Simulation summary

[r2SCAN+rVV10] orthorhombic NbO2Cl in No. 62: cell volume per atom = 18.2 Å^3/atom
[DFT (PBE)] tetragonal BaAl2S4 in No. 82: density = 2.82 g cm⁻³, decomposition energy (negative if stable) = 60 meV/atom, cohesive energy (E_coh) = 4.45 eV per atom
[PBEsol, quasi-harmonic to first order] USbS in P4/nmm: αL (directional mean, 300 K, PBEsol) = 11.8 ×10⁻⁶ K⁻¹, PBEsol mean coefficient of linear thermal expansion (CLTE) between 300 and 1000 K = 12.9 ×10⁻⁶ K⁻¹, GGA-PBEsol mean Grüneisen coefficient at 300 K = 1.63, PBEsol thermal pressure coefficient at 300 K = 3.05 MPa/K
[r2SCAN meta-GGA] tetragonal Ti4SiB in No. 125: magnetic moment per atom = 0.00 μB/atom
[r2SCAN meta-GGA] cubic Co3Ga in No. 225: ΔEf = -0.08 eV per atom
[r2SCANh] trigonal MgH(BH4) in No. 156: cell volume per atom = 8.9 Å^3/atom
[r2SCAN+U] monoclinic Rb2Fe2O5 in No. 12: cell volume per atom = 15.0 Å^3/atom
[r2SCAN+rVV10] ScReF7 in I4mm: density = 4.96 g cm⁻³, cohesive energy (E_coh) = 5.10 eV per atom
[r2SCAN meta-GGA] rhombohedral Y2AgAu4In in No. 166: magnetic moment per atom = 0.00 μB/atom
[DFT (PBE)] Bi2Si2O7 in P-1: calculated minimum direct band gap = 3.07 eV
[HSE06 hybrid DFT] orthorhombic TiAsTe in No. 71: calculated bandgap = 0.00 eV
[HSE06+D3] rhombohedral Bi2Se3 in No. 166: ΔEf = -0.42 eV per atom; vs observed: formation enthalpy = -0.294 eV/atom (298 K, free-energy function of solid estimated, Knudsen effusion)
[r2SCAN+U] Cd2V2O7 in P-31m: calculated bandgap = 3.19 eV
[r2SCAN meta-GGA] orthorhombic CaPtPb in No. 62: modulus of rigidity (G) = 20 GPa, tensile modulus = 56 GPa
[r2SCAN+rVV10] rhombohedral YBiSe3 in No. 160: cell volume per atom = 28.6 Å^3/atom
[r2SCAN+rVV10] rhombohedral TlI in No. 148: cell volume per atom = 40.6 Å^3/atom; vs observed: TlI (Pm-3m): volume = 36.99 Å³/atom (diffraction)